manganese platinum copper nitride (Mn4Pt2Cu2N) in P4/mmm by r²SCAN -> computed band gap Eg 0.0 eV
intermetallic Mo3Bi in Pmma by r2SCAN+rVV10 -> computed band gap Eg 0.0 eV
KBaFeRu3As4 in Pmm2 by r²SCAN -> computed band gap Eg 0.0 eV
Hf(CO3)2 in P-3 by r2SCAN+rVV10 -> computed band gap Eg 4.3 eV
silver hafnium selenide (AgHf2Se4) in P2/m by r2SCAN+rVV10 -> computed band gap Eg 0.0 eV
vanadium monoxide in P63/mmc by HSE06 -> computed band gap Eg 3.3 eV
potassium thallium silver sulfide (K4TlAgS4) in I222 by an optimally tuned hybrid with spin-orbit coupling -> computed band gap Eg 3.2 eV
barium hexaboride in Pm-3m by HSE06 -> computed band gap Eg 0.4 eV
copper tantalum fluoride (CuTaF8) in P21212 by r2SCAN+rVV10 -> computed band gap Eg 1.8 eV
barium copper oxide (BaCu3O4) in P4/mmm by r2SCAN+U -> computed band gap Eg 0.2 eV
gallium chromium telluride (Ga3CrTe6) in P-31m by HSE06+D3 -> computed band gap Eg 0.5 eV
Tl3Co(OH)12 in R-3 by HSE06 -> computed band gap Eg 2.9 eV
rubidium beryllium fluoroborate in R32 by HSE06 -> computed band gap Eg 7.9 eV; vs experiment: optical gap = 8.18 eV (UV absorption edge)
spinel zinc aluminum selenide by DD-r2SCANH with spin-orbit coupling -> computed band gap Eg 2.8 eV; vs experiment: ZnAl2Se4 (I-4): band gap = 3.5 eV (single crystal, 298 K)
strontium yttrium titanium oxide (Sr3YTiO6) in R-3c by r2SCANh -> computed band gap Eg 1.8 eV
Li2HgSiTe4 in I-4 by HSE06 with spin-orbit coupling -> computed band gap Eg 2.1 eV
potassium calcium yttrium telluride (K3CaY3Te7) in R3m by HSE06 -> computed band gap Eg 1.1 eV
nickel vanadium telluride (NiV6Te6) in P-62m by r2SCAN+rVV10 -> computed band gap Eg 0.5 eV
V3Te2Se in P63/mmc by r2SCAN+rVV10 -> computed band gap Eg 1.0 eV
AgCuRhTiO4 in Pm by r2SCAN+U -> computed band gap Eg 0.0 eV
strontium yttrium manganese oxide (Sr2YMnO5) in P21/m by r2SCAN+U -> computed band gap Eg 1.8 eV
intermetallic Ta2VBi in P21/m by r2SCAN+rVV10 -> computed band gap Eg 0.0 eV
sodium cadmium arsenide (NaCdAs) in P4/nmm by HSE06 -> computed band gap Eg 0.4 eV
intermetallic NbCr4Al8 in I4/mmm by r²SCAN -> computed band gap Eg 0.0 eV